TiIrCo2 [P4/mmm] by MS2 → electronic density of states near the Fermi level (within about 0.2 eV) 0.774 states/eV per atom, ⟨vF⟩ 3.438 10⁵ m/s
A15 Mo3Ir, biaxial ε∥ = +1.5%, (110) plane by DFT (LDA) → electronic density of states near the Fermi level (within about 0.2 eV) 1.252 states/eV per atom
Mn6IrNiN2 [P4/mmm] by DFT-PBE → electronic density of states near the Fermi level (within about 0.2 eV) 1.301 states/eV per atom
La2TiBiO6 [P4/mmm] by DFT-r2SCAN → electronic density of states near the Fermi level (within about 0.2 eV) 0.461 states/eV per atom
hexagonal close-packed Ni by revPBE → electronic density of states near the Fermi level (within about 0.2 eV) 1.956 states/eV per atom, DOS spin polarization near EF -83.16 %, largest local magnetic moment (spin contribution) 0.676 μB [experiment: Ni (Fm-3m): ordered moment 0.6 μB (for Ni, reduced to saturation at 0 K)]
IrO2 [P42/mnm] by vdW-DF2 → electronic density of states near the Fermi level (within about 0.2 eV) 0.575 states/eV per atom
beta-Ti3Au [Pm-3n], biaxial ε∥ = +2%, (001) plane by DFT-PBEsol → electronic density of states near the Fermi level (within about 0.2 eV) 1.000 states/eV per atom, strain energy 11.06 meV/atom, mean in-plane stress σ∥ (positive = tensile) 5.652 GPa
TaAl [P4/mmm] by PBEsol+SOC → electronic density of states near the Fermi level (within about 0.2 eV) 0.345 states/eV per atom, ⟨vF⟩ 5.565 10⁵ m/s
ZrTi3Si3Ge [Pm] by DFT (LDA) → electronic density of states near the Fermi level (within about 0.2 eV) 0.298 states/eV per atom
HfTi3N2 [Amm2], biaxial ε∥ = +1%, (010) plane by r²SCAN+rVV10 → electronic density of states near the Fermi level (within about 0.2 eV) 0.453 states/eV per atom
Ni2Cu2In3Sn [Pmm2], on the lattice of Au2Cu2In3Sn by DFT-PBE → electronic density of states near the Fermi level (within about 0.2 eV) 0.586 states/eV per atom
ZrNbN2 [P4/mmm], [001] axis strained uniaxially by +2% by rev-vdW-DF2 → electronic density of states near the Fermi level (within about 0.2 eV) 0.442 states/eV per atom, strain energy 7.120 meV/atom, uniaxial stress (+ tensile, − compressive) 10.32 GPa
TaWMo2Se8, sheet by GFN1-xTB (tight binding) → electronic density of states near the Fermi level (within about 0.2 eV) 0.443 states/eV per atom
Na [Im-3m] by r²SCAN+D4 → electronic density of states near the Fermi level (within about 0.2 eV) 0.451 states/eV per atom, ⟨vF⟩ 11.06 10⁵ m/s
Ti3Pt [Pm-3n], [111] axis strained uniaxially by +1.5% by DFT (LDA) → electronic density of states near the Fermi level (within about 0.2 eV) 1.259 states/eV per atom
Tb3Al [Pm-3m], [111] axis strained uniaxially by +2% by DFT-PBE → electronic density of states near the Fermi level (within about 0.2 eV) 4.260 states/eV per atom, ⟨vF⟩ 0.760 10⁵ m/s, DOS spin polarization near EF -72.64 %, largest local magnetic moment (spin contribution) 5.738 μB, strain energy 2.751 meV/atom, uniaxial stress (+ tensile, − compressive) 1.605 GPa
LaPd2Ge2 [I4/mmm], at 8 GPa by DFT-PBEsol → electronic density of states near the Fermi level (within about 0.2 eV) 0.535 states/eV per atom
S [Pbam] by WC → electronic density of states near the Fermi level (within about 0.2 eV) 0.484 states/eV per atom, ⟨vF⟩ 7.525 10⁵ m/s
HfTi3Si4 [Pm], biaxial ε∥ = -4.5%, (001) plane by DFT (LDA) → electronic density of states near the Fermi level (within about 0.2 eV) 0.314 states/eV per atom, strain energy 59.15 meV/atom, mean in-plane stress σ∥ (positive = tensile) -14.27 GPa
La3In [P6_3/mmc] by AM05 → electronic density of states near the Fermi level (within about 0.2 eV) 1.324 states/eV per atom
CoZnO2 [R-3m] by DFT-PBEsol → electronic density of states near the Fermi level (within about 0.2 eV) 0.664 states/eV per atom, ⟨vF⟩ 1.384 10⁵ m/s, DOS spin polarization near EF -99.47 %, largest local magnetic moment (spin contribution) 2.546 μB
SrSc2NbO6 [R32] by DFT (LDA) → electronic density of states near the Fermi level (within about 0.2 eV) 0.502 states/eV per atom
YHfRu2 [P4/mmm], biaxial ε∥ = -3.6%, (001) plane by DFT-PBEsol → electronic density of states near the Fermi level (within about 0.2 eV) 0.431 states/eV per atom, ⟨vF⟩ 6.482 10⁵ m/s
MnPd [R-3m] by LDA (VWN) (remark: not the ground state) → electronic density of states near the Fermi level (within about 0.2 eV) 0.769 states/eV per atom, ⟨vF⟩ 4.547 10⁵ m/s, DOS spin polarization near EF -51.70 %, largest local magnetic moment (spin contribution) 3.758 μB [experiment: MnPd (P4/mmm): ordered moment 4.4 μB (for Mn, neutron diffraction)]